MACE-MPA-0 (machine-learned potential) run on Mg5CdZn2O8 in P4/mmm finished: cell volume per atom = 10 Å3/atom
SevenNet-0 (machine-learned potential) run on YSc3Pd4 in P4/mmm finished: cell volume per atom = 19 Å3/atom
PET-OMat-S (machine-learned potential) run on tetragonal InBSb2 in P-4m2, no. 115 finished: cell volume per atom = 26 Å3/atom
HSE06 run on Au2HgGeTe4 in I-42m, -0.5% uniaxial strain along [100] finished: cell volume per atom = 32 Å3/atom
PBEsol run on tetragonal Ni8Sn in I4/mmm, no. 139, +1.5% isotropic strain within the (001) plane finished: cell volume per atom = 11 Å3/atom
MACE-MPA-0 (machine-learned potential) run on tetragonal Zr2ZnAl in P4/mmm, no. 123 finished: cell volume per atom = 19 Å3/atom
SevenNet-l3i5 (machine-learned potential) run on tetragonal LuPd2Ga2 in I4/mmm, no. 139 finished: cell volume per atom = 18 Å3/atom
r2SCAN run on hexagonal Ti3C2Ta in P6_3/mmc, no. 194 finished: cell volume per atom = 13 Å3/atom
r2SCAN+D3(BJ) run on monoclinic Sn4Te3S2Se3 in Cm, no. 8 finished: cell volume per atom = 28 Å3/atom
PBEsol run on tetragonal CaC4O4 in I4_1/amd, no. 141 finished: cell volume per atom = 13 Å3/atom
PBEsol run on trigonal Hf2O in P-3m1, no. 164 finished: cell volume per atom = 15 Å3/atom
mBEEF run on cubic Cd2Y in Fd-3m, no. 227 finished: cell volume per atom = 24 Å3/atom [experimental value: Cd2Y (P-3m1): volume = 24.09 Å³/atom (diffraction)]
r2SCAN run on tetragonal MgSc3Ir2 in P4/mmm, no. 123 finished: cell volume per atom = 19 Å3/atom
r2SCAN run on monoclinic LiCuGa2Se2S2 in C2, no. 5, +2.4% isotropic strain within the (010) plane finished: cell volume per atom = 21 Å3/atom
r2SCAN run on Ba2Mg3Si in R-3m finished: cell volume per atom = 30 Å3/atom
PBEsol run on CsAlSi in P63/mmc finished: cell volume per atom = 32 Å3/atom
TPSS run on cubic Sr3GaO in Pm-3m, no. 221 finished: cell volume per atom = 27 Å3/atom
PBEsol run on orthorhombic RbInSe in Cmcm, no. 63 finished: cell volume per atom = 33 Å3/atom
SCAN+rVV10 run on Al3GaC2O2 in Fmm2, -0.8% uniaxial strain along [010] finished: cell volume per atom = 11 Å3/atom
r2SCAN run on orthorhombic Sc6Ni2PdZn3 in Cmmm, no. 65 finished: cell volume per atom = 17 Å3/atom
LDA run on tetragonal LuTa2Ge2 in I4/mmm, no. 139 finished: cell volume per atom = 18 Å3/atom
r2SCAN run on tetragonal FeRh2In in P4/mmm, no. 123, under uniaxial strain of -1.5% in the [100] direction finished: cell volume per atom = 15 Å3/atom
r2SCAN run on tetragonal CaRuO4 in I4_1/a, no. 88, -0.5% isotropic strain within the (001) plane finished: cell volume per atom = 13 Å3/atom
vdW-DF3-opt1 run on cubic Ir4Sn3Pb5 in P-43m, no. 215 finished: cell volume per atom = 23 Å3/atom